First-principles data

Calculations on a neutral Cl vacancy in Li3OCl (Pm-3m) (40-atom cell) with DFT (r2SCAN) yield a net spin moment of the cell of 1 μB and a largest spin moment on one atom of 0.016 μB.
With DFT (r2SCAN), we obtain for AlRe3 (Cmcm) a lattice constant a of 2.819 Å, a lattice constant b of 10.99 Å and a lattice constant c of 7.574 Å.
Calculations on the (11-20) facet of molybdenum monoarsenide (MoAs) (P63/mmc) (8.3 Å thick layer) with DFT (PBEsol) yield a density of states within about 0.2 eV of the Fermi level of 0.665 states/eV per atom.
With DFT (r2SCAN), we obtain for Pb replacing Ta (site 1 of 2) in C6Hf2NbTa3 (P2/m) (substituted fraction x = 1/6) a substitution energy of 7.52 eV.
With r2SCAN+rVV10, we obtain for a two-dimensional (2D) nanosheet of BiMnSbTe4 (R3m) (1-layer slab) an ionization energy of 4.73 eV.
With DFT (PBEsol), we obtain for a neutral As monovacancy (site 1 of 2) in ordered AlSb0.25As0.75 (P-42m) (+1.5% biaxial strain in the (001) plane, 64-atom supercell) a mean outward shift of the defect site's first shell of neighbours of -0.301 Å and a largest shift of a host atom of 0.433 Å.
With PET-OMAD-S (machine-learned potential), we obtain for Mg replacing Sn in ordered Si0.5Ge0.25Sn0.25 (R3m) (substituted fraction x = 1/7) a substitution energy of 0.67 eV.
With DFT (PBE), we obtain for the (100) facet of AsNbP (C2/m) (8.0 Å thick layer) a mean distance to the nearest neighbour of 2.571 Å, a distance between the film's outermost nuclei of 6.054 Å and a shortest distance between two atoms of 2.454 Å.
Calculations on the (11-20) facet of hexagonal close-packed aluminium (9.9 Å thick layer) with DFT-LDA yield a density of states within about 0.2 eV of the Fermi level of 0.474 states/eV per atom.
Calculations on the (11-20) facet of CNZr2 (R-3m) (4.9 Å thick layer) with DFT (PBEsol) yield a surface energy of 3.36 J/m².
Calculations on Ti replacing Nb (3-fold site) in KLiNb2O6 (P1) (substituted fraction x = 1/6) with DFT (PBE) yield a net spin moment of the cell of 0.998 μB and a largest spin moment on one atom of 0.146 μB.
Calculations on GaS (R-3m) with PBE+D3(BJ) yield a volume of 21.5 Å³ per atom. When GaS (P63/mmc) is measured, the volume is 21.57 Å³/atom (diffraction).